First-principles data

Heusler InMgNi2 (space group No. 225)
functional: PET-OMat-S (machine-learned potential)
volume per atom: 14.7 Å3/atom

A-type Lu2O3 (space group P-3m1), -0.75% biaxial strain in the (0001) plane
functional: HSE06@PBE
calculated bandgap: 5.86 eV
observed: unstrained Lu2O3 (cubic, Ia-3): band gap 5.8 eV

strontium titanium oxide (space group No. 99)
functional: LAK
calculated smallest valence-to-conduction band gap at the same k-point: 2.822 eV
observed: SrTiO3 (cubic perovskite): smallest direct gap 3.75 eV (Γ-Γ)

WZr4Si5 (space group No. 166)
functional: PET-MAD-S 1.6 (machine-learned potential)
C44: 100.0 GPa
ν_H: 0.374
longitudinal sound velocity v_l (polycrystalline): 5.390 km s⁻¹
polycrystalline shear wave velocity: 2.418 km s⁻¹
Debye temperature from elastic constants: 306.7 K

InNbO4 (space group P-4m2)
functional: DFT-PBEsol
frequency of the lowest Γ-point optical mode (negative values denote imaginary frequencies): -58.63 cm-1
direction-averaged optical dielectric constant: 6.601

GaTe, sheet, on the lattice of GaSe
functional: DFT-PBEsol
calculated bandgap: 0.64 eV

AgTh2 (space group No. 140), same cell size and shape as Th2In
functional: DFT-PBEsol
remark: without LO-TO splitting
ω_max(Γ): 125 cm-1

AlPtW6 (space group No. 200)
functional: PET-OMAD-S (machine-learned potential)
longitudinal sound velocity v_l (polycrystalline): 5.022 km s⁻¹
polycrystalline shear wave velocity: 2.714 km s⁻¹
Debye temperature from elastic constants: 362.9 K

Ge2ScSbTe5 (space group No. 8)
functional: DFT-HSE06
calculated smallest valence-to-conduction band gap at the same k-point: 0.787 eV

Hg3Cd5S7Se (space group No. 160), uniaxial [0001] strain of +1.5%
functional: revPBE+D3(BJ)
calculated bandgap: 0.00 eV

TiHfCN (space group No. 160), same cell size and shape as HfZrCN
functional: DFT-r2SCAN
electronic density of states near the Fermi level (within about 0.2 eV): 0.337 states/eV per atom
Fermi-surface average of v_F: 6.004 10⁵ m/s

lead zirconium oxide (space group No. 38), uniaxial [010] strain of +1.5%
functional: vdW-DF-cx
strain energy per atom: 1.800 meV atom⁻¹
uniaxial stress (tension positive): 2.719 GPa

Mo2W2TaHf (space group No. 44)
functional: DFT-PBEsol
calculated bandgap: 0.00 eV

barium indium niobate (space group No. 123), at a pressure of 12 GPa
functional: DFT-PBE
relative volume change: -7.446 %

In2SeS (space group No. 6), -2.4% equibiaxial strain in (001)
functional: HSE06@PBE
calculated smallest valence-to-conduction band gap at the same k-point: 1.619 eV

cadmium monoantimonide (space group No. 186)
functional: PET-OMat-S (machine-learned potential)
formation energy from the elements: 0.15 eV atom⁻¹
observed: CdSb (Pbca): formation enthalpy -14.4 kJ/mol (298 K)

AgPdCs2F6 (space group No. 225)
functional: r2SCAN+SOC
calculated bandgap: 0.00 eV

zinc blende indium monophosphide (space group No. 216)
functional: r2SCAN+D3(BJ)
isotropic shear modulus μ (Hill approximation): 34.91 GPa
Hill Young's modulus E_H: 89.64 GPa
C11: 98.79 GPa
C12: 54.29 GPa
C44: 47.22 GPa
observed: shear modulus 34.3 GPa (isotropic average of measured elastic constants), Young's modulus 86 GPa, C11 101.1 GPa, C12 56.1 GPa, C44 45.6 GPa

Bi3AgNa2S6 (space group No. 12), -1% equibiaxial strain in (001)
functional: DFT-HSE06
remark: doubtful: the step to a band edge, which was taken from another method's bands, may not hold here
calculated smallest valence-to-conduction band gap at the same k-point: 2.057 eV

wurtzite manganous oxide, FM state
functional: DFT-PBE
electronic density of states near the Fermi level (within about 0.4 eV): 0.188 states/eV per atom
spin polarization near E_F: 18.63 %
largest local spin magnetic moment μ_spin: 4.082 Bohr magnetons
observed: MnO (rock-salt, Fm-3m): ordered moment 4.7 μB (for Mn)

Zn2Hg2CdTe5 (space group No. 44), uniaxial [100] strain of +1.5%
functional: DFT-PBEsol
unit-cell parameter a: 4.537 Å
unit cell dimension b: 4.474 Å
lattice constant c: 31.40 Å
ρ: 6.683 g/cm^3
average nearest-neighbor distance ⟨d_NN⟩: 2.729 Å
minimum distance from Zn to its nearest neighbors: 2.655 Å

Sn2SSe3 (space group No. 156)
functional: HSEsol
calculated bandgap: 1.10 eV

GeSn3O8 (space group No. 10)
functional: optB88-vdW
m_e*: 0.14 m_e

ZrHf3O8 (space group No. 111), -0.75% equibiaxial strain in (001)
functional: DFT-r2SCAN
strain energy per atom: 2.370 meV atom⁻¹
average in-plane stress (tensile positive): -4.597 GPa

Zn2Au3 (space group No. 166)
functional: PET-MAD-S 1.6 (machine-learned potential)
volume per atom: 16.5 Å3/atom

ZrMn2O4 (space group No. 95)
functional: PBE+U
largest local spin magnetic moment μ_spin: 4.580 Bohr magnetons

Mo3NbS8 (space group No. 25)
functional: r2SCAN+D3(BJ)
volume per atom: 18.2 Å3/atom

zinc blende gallium mononitride, +1.5% equibiaxial strain in (001)
functional: GW (G0W0 from PBE)
calculated smallest valence-to-conduction band gap at the same k-point: 2.407 eV
observed: unstrained GaN (zincblende, F-43m): band gap 3.23 eV (298 K)

germanium(II) sulfide, nanosheet, isotropic in-plane strain of +2%
functional: HSE06@PBE
ionization potential (IP): 5.63 eV

B4N3P (space group P-6m2)
functional: GFN1-xTB (tight binding)
remark: doubtful: it relaxed to a cell whose proportions differ from the given one's by over 8%
compression modulus: 117 GPa

ZrSSe (space group No. 156)
functional: optB88-vdW
isotropic shear modulus μ (Hill approximation): 23.67 GPa
Hill Young's modulus E_H: 58.48 GPa
C11: 123.6 GPa
C12: 27.10 GPa
C13: 10.85 GPa

antimony(III) sulfide (space group No. 12)
functional: r2SCAN+D3(BJ)
average distance from the S site to its first coordination shell: 2.739 Å